Calculated properties

Cr3Se4 (R-3) by DFT-HSE06 => theoretical smallest direct band-gap energy Eg,dir 1.66 eV, theoretical Eg (with SOC) 1.37 eV
SrNiF6 (R-3) by DFT-HSE06 => theoretical smallest direct band-gap energy Eg,dir 4.11 eV, mass per unit volume 4.36 g/cm³, E_hull (compound itself excluded from the hull) -39 meV/atom
Al3O4 (C2/c) by DFT-r2SCAN => theoretical smallest direct band-gap energy Eg,dir 4.39 eV
Ge2TcO6 (P21/c) by DFT-HSE06 => theoretical smallest direct band-gap energy Eg,dir 2.92 eV
Cu3NbO4 (C2/c) by DFT-r2SCAN => theoretical smallest direct band-gap energy Eg,dir 0.12 eV
ScHf(CN2)2N (C2) by HSE06+D3 => theoretical smallest direct band-gap energy Eg,dir 4.29 eV, mass per unit volume 4.89 g/cm³
Al2Zr3P8O24F10 (P-1) by DFT-HSE06 => theoretical smallest direct band-gap energy Eg,dir 6.31 eV
OsAl2 (I4/mmm) by DFT-HSE06 => theoretical smallest direct band-gap energy Eg,dir 2.09 eV, theoretical Eg (with SOC) 1.05 eV
LiMgHf2Ir2AlSn (R3m) by r2SCANh => theoretical smallest direct band-gap energy Eg,dir 2.02 eV, theoretical Eg (with SOC) 2.02 eV, mass per unit volume 11.68 g/cm³, E_hull (compound itself excluded from the hull) 22 meV/atom
Li2AuSiO4 (C2/c) by DFT-HSE06 => theoretical smallest direct band-gap energy Eg,dir 2.17 eV
Y3GeO7 (C2221) by DFT-HSE06 => theoretical smallest direct band-gap energy Eg,dir 1.64 eV
PrNiSb (F-43m) by DFT-HSE06 (remark: 4f levels left out) => theoretical smallest direct band-gap energy Eg,dir 1.53 eV, theoretical Eg (with SOC) 0.52 eV
lithium gallium telluride (LiGaTe2) (Pna2_1) by r2SCANh => theoretical smallest direct band-gap energy Eg,dir 2.73 eV, theoretical Eg (with SOC) 2.20 eV, mass per unit volume 4.59 g/cm³, E_hull (compound itself excluded from the hull) -29 meV/atom; vs measured: LiGaTe2 (I-42d): band gap = 2.41 eV; LiGaTe2 (chalcopyrite, I-42d): band gap = 2.31 eV
Al2Nb6O11 (C2/m), spin polarization neglected by r2SCAN+U => theoretical smallest direct band-gap energy Eg,dir 0.72 eV
cubic double perovskite Ba2ZnUO6 by DFT-HSE06 => theoretical smallest direct band-gap energy Eg,dir 3.62 eV
Cu9Ta10F60 (I4/m) by r2SCAN+U => theoretical smallest direct band-gap energy Eg,dir 0.44 eV
MgBe2H6 (P2_1/c) by DFT-HSE06 => theoretical smallest direct band-gap energy Eg,dir 5.06 eV
CsCl-type cesium auride (Pm-3m) by r2SCANh => theoretical smallest direct band-gap energy Eg,dir 2.22 eV, theoretical Eg (with SOC) 1.58 eV, mass per unit volume 6.94 g/cm³, E_hull (compound itself excluded from the hull) -34 meV/atom; vs measured: band gap = 2.5 eV, density = 7.065 g/cm³ (CsCl type)
TiNb2O5 (P-1) by r2SCAN+U => theoretical smallest direct band-gap energy Eg,dir 0.51 eV
ferric titanate (Fe2TiO5) (C2) by r2SCAN+U => theoretical smallest direct band-gap energy Eg,dir 2.44 eV; vs measured: Fe2TiO5 (alloy, Cmcm): smallest direct gap = 2.16 eV (diffuse reflectance)
Cs4CuAu3Ge4S16 (Cmmm) by DFT-HSE06 => theoretical smallest direct band-gap energy Eg,dir 1.98 eV, theoretical Eg (with SOC) 1.89 eV
ScNbF7 (I4/mmm) by HSE06+D3 => theoretical smallest direct band-gap energy Eg,dir 4.11 eV, mass per unit volume 3.88 g/cm³
Sc2MoO6 (P-31m) by DFT-r2SCAN => theoretical smallest direct band-gap energy Eg,dir 2.67 eV
Pb3TiO6 (Cmc21) by DFT-HSE06 => theoretical smallest direct band-gap energy Eg,dir 2.14 eV
Re2TcO6 (P-31m) by DFT-HSE06 => theoretical smallest direct band-gap energy Eg,dir 0.76 eV
strontium zirconate (SrZrO3) (Imma) by DFT-HSE06 => theoretical smallest direct band-gap energy Eg,dir 5.28 eV
hexagonal-diamond germanium by DFT-r2SCAN => theoretical smallest direct band-gap energy Eg,dir 0.10 eV
monoclinic arsenic triselenide by DFT-HSE06 => theoretical smallest direct band-gap energy Eg,dir 2.32 eV; vs measured: As2Se3 (phase not stated): smallest direct gap = 2.0 eV (single crystal, 300 K, optical absorption)
calcium carbonate (CaCO3) (Pnma) by DFT-HSE06 => theoretical smallest direct band-gap energy Eg,dir 6.65 eV
rhombohedral perovskite lanthanum aluminate by DFT-HSE06 => theoretical smallest direct band-gap energy Eg,dir 5.37 eV; vs measured: band gap = 5.6 eV (perovskite)
Cd3CoFeCr7S16 (P63mc) by DFT-HSE06 => theoretical smallest direct band-gap energy Eg,dir 1.60 eV
Ag4MnO3S (Pm) by r2SCAN+rVV10 => theoretical smallest direct band-gap energy Eg,dir 0.94 eV